At the PBE+D3(BJ) level, ZnSiN2 in P-6m2 shows an a-axis length of 3.136 Å, a unit-cell parameter c of 5.404 Å, a ρ of 4.383 g/cm³ and an average nearest-neighbor distance of 1.810 Å. According to DFT-PBE, MoO2Se in No. 123 has an a-axis length of 3.783 Å, a unit-cell parameter c of 5.114 Å, a ρ of 4.695 g/cm³, an average nearest-neighbor distance of 2.058 Å, a shortest center-to-vertex distance in the Se coordination polyhedron of 2.557 Å and a distance from Se to its farthest first-shell neighbor of 2.557 Å. According to DFT-PBEsol, epsilon-bismuth sesquioxide ((100) biaxial strain, ε = +1%) (remark: doubtful) has an a-axis length of 4.879 Å. In the lab, Bi2O3 (Pccn) shows a = 4.955, b = 12.73, c = 5.585 Å (293 K, diffraction, on the paper's own axes). According to DFT-PBE, CSi6Sn in No. 160 ((0001) biaxial strain, ε = +1%) has an a-axis length of 7.597 Å, a unit-cell parameter c of 9.294 Å, a ρ of 3.209 g/cm³, an average nearest-neighbor distance of 2.187 Å, a shortest center-to-vertex distance in the C coordination polyhedron of 2.039 Å and a distance from C to its farthest first-shell neighbor of 2.039 Å. According to DFT-PBEsol, Cr3Ga in No. 223 has an a-axis length of 4.535 Å, a ρ of 8.037 g/cm³ and an average nearest-neighbor distance of 2.334 Å. In experiments on it, a = 4.645 Å (Cr3Si type). At the PBE+D3(BJ) level, TaNbS2Te2 in P-6m2 shows an a-axis length of 3.444 Å, a unit-cell parameter c of 12.27 Å, a ρ of 7.811 g/cm³, an average nearest-neighbor distance of 2.631 Å, a shortest center-to-vertex distance in the Te coordination polyhedron of 2.769 Å and a distance from Te to its farthest first-shell neighbor of 2.769 Å. According to DFT-PBEsol, copper thiogallate (CuGaS2) in No. 123 (uniaxially strained by +3% along [001]) has an a-axis length of 3.505 Å, a unit-cell parameter c of 5.058 Å, a ρ of 5.274 g/cm³, an average nearest-neighbor distance of 2.479 Å, a shortest center-to-vertex distance in the Ga coordination polyhedron of 2.479 Å and a distance from Ga to its farthest first-shell neighbor of 2.529 Å. In the lab, unstrained CuGaS2 (gallite, I-42d) shows a density of 4.35 g/cm³ (calculated from X-ray cell). At the DFT-PBEsol level, CaCdPb in No. 189 (uniaxially strained by -1% along [1-100]) shows an a-axis length of 7.616 Å, a unit-cell parameter c of 4.752 Å, a ρ of 7.462 g/cm³, an average nearest-neighbor distance of 3.057 Å, a shortest center-to-vertex distance in the Ca coordination polyhedron of 3.280 Å and a distance from Ca to its farthest first-shell neighbor of 3.951 Å. According to DFT-PBEsol, copper (Cu) in No. 225 has an a-axis length of 3.568 Å, a ρ of 9.291 g/cm³ and an average nearest-neighbor distance of 2.523 Å. In experiments on it, a = 3.61 Å (fcc, 298 K) and the density is 8940 kg/m³ (annealed). According to DFT-PBE, CoGa5Lu in No. 123 (uniaxially strained by -3% along [001]) has an a-axis length of 4.234 Å, a unit-cell parameter c of 6.549 Å, a ρ of 8.238 g/cm³, an average nearest-neighbor distance of 2.596 Å, a shortest center-to-vertex distance in the Co coordination polyhedron of 2.468 Å and a distance from Co to its farthest first-shell neighbor of 2.468 Å. Experimentally, unstrained CoGa5Lu (HoCoGa5-type tetragonal, P4/mmm) has a = 4.184, c = 6.718 Å (single crystal). At the DFT-PBEsol level, BaNb2O6Ta in No. 8 shows an a-axis length of 7.477 Å, a unit cell dimension b of 12.08 Å, a unit-cell parameter c of 3.069 Å, a ρ of 7.242 g/cm³, an average nearest-neighbor distance of 2.024 Å and a β (conventional cell) of 96.83 °. According to DFT-PBEsol, Co5Fe3 in No. 25 ((010) biaxial strain, ε = +1.6%) (remark: doubtful) has an a-axis length of 2.477 Å, a unit cell dimension b of 7.820 Å, a unit-cell parameter c of 4.292 Å, a ρ of 9.233 g/cm³, an average nearest-neighbor distance of 2.413 Å and a shortest center-to-vertex distance in the Co coordination polyhedron of 2.405 Å. At the DFT (r2SCAN) level, CdIn2Mg2O8Si in No. 8 ((001) biaxial strain, ε = +0.8%) shows an a-axis length of 17.48 Å, a unit cell dimension b of 3.316 Å, a unit-cell parameter c of 5.865 Å, a ρ of 5.387 g/cm³, an average nearest-neighbor distance of 1.930 Å and a shortest center-to-vertex distance in the Si coordination polyhedron of 1.653 Å. At the DFT-PBE level, nickel monogermanide (NiGe) in No. 221 shows an a-axis length of 2.974 Å, a ρ of 8.292 g/cm³ and an average nearest-neighbor distance of 2.575 Å. At the DFT-PBE level, Co3Ga9Tb2 in No. 63 shows an a-axis length of 12.76 Å, a unit cell dimension b of 7.403 Å and a unit-cell parameter c of 9.449 Å. According to DFT-PBEsol, Ga3PSb2 in P3m1 (+1% uniaxial strain along [11-20]) has an a-axis length of 4.168 Å, a unit-cell parameter c of 10.21 Å, a ρ of 5.194 g/cm³, an average nearest-neighbor distance of 2.497 Å, a shortest center-to-vertex distance in the Sb coordination polyhedron of 2.592 Å and a distance from Sb to its farthest first-shell neighbor of 2.651 Å.